Calculated properties

(11-20) InGaZnO4 surface (space group R3m), 8.3 Å film
functional: GGA-PBE
calculated band gap: 1.43 eV
observed: bulk InGaZnO4 (R-3m): band gap 3.27 eV (powder, optical gap)

AgAl3, (11-20) thin film, about 10 Å thick, with Mg for the outermost Ag
functional: GGA-PBEsol
work function: 3.80 eV